{"compound": "ScNi3", "space_group": "No. 194", "method": "DFT (r2SCAN)", "V/N [Å³/atom]": 12.6}
{"compound": "CaTiB2O6", "space_group": "No. 15", "method": "DFT (r2SCAN)", "V/N [Å³/atom]": 9.1}
{"compound": "Be2(PO4)I", "space_group": "No. 148", "method": "DFT (r2SCAN)", "V/N [Å³/atom]": 15.7}
{"compound": "3R-Ta2CS2", "method": "r2SCAN+rVV10", "V/N [Å³/atom]": 15.9}
{"compound": "SrVO3(OH)", "space_group": "No. 1", "method": "DFT (r2SCAN)", "V/N [Å³/atom]": 13.4}
{"compound": "γ-MoC", "space_group": "No. 187", "method": "DFT (r2SCAN)", "V/N [Å³/atom]": 10.3}
{"compound": "LiLa2Rh2", "space_group": "No. 127", "method": "DFT (r2SCAN)", "V/N [Å³/atom]": 23.0}
{"compound": "Hf3Ti2Sn3", "space_group": "No. 193", "method": "DFT (r2SCAN)", "V/N [Å³/atom]": 20.4}
{"compound": "MgI2", "space_group": "P-3m1", "method": "r2SCAN+rVV10", "V/N [Å³/atom]": 40.8}
{"compound": "beta-BaCu2S2", "method": "r2SCAN+rVV10", "V/N [Å³/atom]": 18.8, "experiment": "BaCu2S2 (Pnma): volume 19.51 Å³/atom (diffraction)"}
{"compound": "NaNb2Se4", "space_group": "No. 164", "method": "DFT (r2SCAN)", "V/N [Å³/atom]": 21.7}
{"compound": "CuThNTe", "space_group": "No. 129", "method": "r2SCAN+rVV10", "V/N [Å³/atom]": 20.0}
{"compound": "LaLu2Cu4", "space_group": "No. 71", "method": "DFT (r2SCAN)", "V/N [Å³/atom]": 20.2}
{"compound": "LaCuSbAs", "space_group": "No. 129", "method": "DFT-PBEsol", "V/N [Å³/atom]": 22.0}
{"compound": "Ta6N2H", "space_group": "No. 162", "method": "DFT (r2SCAN)", "V/N [Å³/atom]": 13.3}
{"compound": "LaBi2O4I", "space_group": "No. 123", "method": "r2SCAN+D4", "V/N [Å³/atom]": 19.4, "experiment": "volume 19.32 Å³/atom (diffraction)"}
{"compound": "Hf3N4", "space_group": "C2/m", "method": "DFT (r2SCAN)", "V/N [Å³/atom]": 13.1, "experiment": "Hf3N4 (I-43d): volume 10.75 Å³/atom (diffraction)"}
{"compound": "L11 PtCu", "method": "DFT (r2SCAN)", "V/N [Å³/atom]": 13.6}
{"compound": "Lu2HgS4", "space_group": "No. 13", "method": "r2SCAN+rVV10", "V/N [Å³/atom]": 24.8}
{"compound": "Y2ScO3Br3", "space_group": "No. 12", "method": "DFT (r2SCAN)", "V/N [Å³/atom]": 20.5}
{"compound": "moncheite (PtTe2)", "method": "vdW-DF-cx", "V/N [Å³/atom]": 24.5, "experiment": "volume 24.43 Å³/atom (diffraction)"}
{"compound": "TbCu2In", "space_group": "Fm-3m", "method": "DFT (r2SCAN)", "V/N [Å³/atom]": 17.9, "experiment": "volume 18.10 Å³/atom (diffraction)"}
{"compound": "Cs2KAlO3", "space_group": "No. 12", "method": "DFT (r2SCAN)", "V/N [Å³/atom]": 20.8}
{"compound": "NaYF4", "space_group": "P4/nbm", "method": "DFT (r2SCAN)", "V/N [Å³/atom]": 13.1}
{"compound": "α-HfNBr", "method": "r2SCAN+D4", "V/N [Å³/atom]": 21.4, "experiment": "volume 21.12 Å³/atom (diffraction)"}
{"compound": "La2CeO5", "space_group": "No. 166", "method": "DFT (r2SCAN)", "V/N [Å³/atom]": 15.3}
{"compound": "Ba2ZrSnO6", "space_group": "No. 225", "method": "DFT (r2SCAN)", "V/N [Å³/atom]": 14.5}
{"compound": "Cs2PtF6", "space_group": "No. 164", "method": "PBE0", "V/N [Å³/atom]": 19.7}
{"compound": "TlAlO2", "space_group": "Ima2", "method": "DFT (r2SCAN)", "V/N [Å³/atom]": 14.9, "experiment": "TlAlO2 (R-3m): volume 14.90 Å³/atom (diffraction)"}
{"compound": "Th3O4NF", "space_group": "No. 44", "method": "hybrid DFT (HSE06)", "V/N [Å³/atom]": 14.8}
{"compound": "Cd2OF2", "space_group": "P-3m1", "method": "r2SCAN+rVV10", "V/N [Å³/atom]": 12.9}
{"compound": "CaMgSi2O6", "space_group": "No. 2", "method": "DFT (r2SCAN)", "V/N [Å³/atom]": 11.8, "experiment": "CaMgSi2O6 (C2/c): volume 10.93 Å³/atom (10 K, diffraction)"}